DFT results

| Crystal | Space group | Case | Method | Remark | Result | measured |
|---|---|---|---|---|---|---|
| trigonal AsAlNSb | P3m1, trigonal | in the unit cell of InAlNSb | LDA | doubtful | average v$_{F}$ 7.255 10⁵ m/s | - |
| cubic MgAu$_{2}$Ga | Fm-3m, cubic | biaxially strained by +2.4% in the (001) plane, cell otherwise fixed | mBEEF | - | density of states within about 0.2 eV of the Fermi energy 0.273 states/eV per atom; average v$_{F}$ 11.74 10⁵ m/s; mean in-plane normal stress in the tension-positive convention 3.559 GPa | - |
| monoclinic C$_{2}$N$_{2}$O$_{6}$Se$_{2}$ | C2/c, monoclinic | - | HSE06+D3 | - | mean bond length between the Se site and its 2 nearest neighbours 1.586 angstrom | - |
| tetragonal CrCo$_{8}$ | I4/mmm, tetragonal | - | MEAM (force field) | - | cell volume per atom 11.1 A^3/atom | - |
| triclinic C$_{7}$H$_{5}$Br$_{2}$NO$_{2}$ | P-1, triclinic | uniaxially strained by -3% along [001] | rVV10 | - | cell volume per atom 11.9 A^3/atom | unstrained C7H5Br2NO2 (P-1): volume 12.35 Å³/atom (293 K, diffraction) |
| TaTi4S6Se4 | P3m1 | on the lattice of TaSn4S6Se4 | r2SCAN+rVV10 | - | density of states within about 0.4 eV of the Fermi energy 0.516 states/eV per atom | - |
| tetragonal Sc$_{3}$Ag$_{2}$In | P4/mmm, tetragonal | - | PET-OMat-S (machine-learned potential) | - | lowest zone-centre optic mode frequency (negative when imaginary) 72.77 cm-1 | - |
| orthorhombic IrCuAl$_{2}$ | Cmme, orthorhombic | - | HSE12s+SOC | - | cell volume per atom 13.2 A^3/atom | - |
| rhombohedral Mg$_{2}$LuTaO$_{6}$ | R3, rhombohedral | - | PBEsol | - | static ε$_{r}$ 16.2 | - |
| trigonal Na$_{2}$PtC$_{6}$N$_{6}$ | P-31m, trigonal | biaxial ε$_{∥}$ = +1%, (0001) plane | r2SCAN | - | effective mass of electrons 3.48 m_0 | - |
| orthorhombic Ag$_{2}$GeS$_{2}$Te | Cmc2$_{1}$, orthorhombic | - | HSE06 | - | calculated direct band gap 1.459 eV | - |
| rhombohedral caesium hexafluorobromate | R-3m, rhombohedral | uniaxially strained by -3% along [0001] | GLLB-SC | doubtful | effective mass of electrons 2.19 m_0 | - |